DFT results

| crystal | symmetry | case | method | remark | result | experimental value |
|---|---|---|---|---|---|---|
| CoAg2 | P-3m1 | - | TPSS | not the ground state; doubtful: it includes the strain energy of another functional's geometry | heat of formation 0.3 eV per atom | - |
| Li5Cl4Br | I4/mmm | at 12 GPa | PET-OMAD-S (machine-learned potential) | - | lowest optical phonon frequency at Γ (imaginary shown as negative) 60.22 1/cm | - |
| cubic perovskite BaZrO3 | - | at 1.5 GPa | LDA | without LO-TO splitting | highest optical phonon frequency at Γ 535 1/cm | BaZrO3 (cubic perovskite, Pm-3m) at ambient pressure: highest zone-centre phonon 520 cm⁻¹ (ceramic, IR spectroscopy) |
| Ta2O5 | Cmmm | +2% (100) biaxial strain | GW (G0W0@PBE) | - | theoretical band gap E_g 3.3 eV | unstrained Ta2O5 (phase not stated): band gap 3.9 eV |
| NbWMo2S8 | Cm | at 3 GPa | PBE+D3(BJ) | doubtful | mean density of states in a window of roughly ±0.4 eV centred on E_F 0.238 states/eV per atom | - |
| antifluorite Li2S | - | - | MACE-MPA-0 (machine-learned potential) | - | lowest optical phonon frequency at Γ (imaginary shown as negative) 303.3 1/cm | - |
| YSi2 | P6/mmm | +3% biaxial strain in the (0001) plane | PBEsol+SOC | - | mean density of states in a window of roughly ±0.2 eV centred on E_F 0.568 states/eV per atom | - |
| AuCu2I3 | P3m1 | [11-20] axis strained uniaxially by +1.2% | PBE+D3(BJ) | doubtful: the differences between the cells may be largely numerical noise or rounding | orientationally averaged effective hole mass (harmonic average) 0.354 mₑ | - |
| layered LiNiO2 | - | under biaxial strain of +3.6% in the (0001) plane, other dimensions fixed | WC | - | total magnetic moment per atom 0.2 μB per atom | - |
| AlB7N6P2 | Cm | at 1.5 GPa | PBE+D3(BJ) | - | mean atomic volume 10 Å^3/atom | - |
| LaScInN3 | Imm2 | - | PET-OMAD-S (machine-learned potential) | doubtful: it relaxed to a cell whose proportions differ from the given one's by over 8% | lowest optical phonon frequency at Γ (imaginary shown as negative) 63.93 1/cm | - |
| YGaN2 | P3m1 | - | LDA | doubtful | orientationally averaged effective hole mass (harmonic average) 1.660 mₑ | - |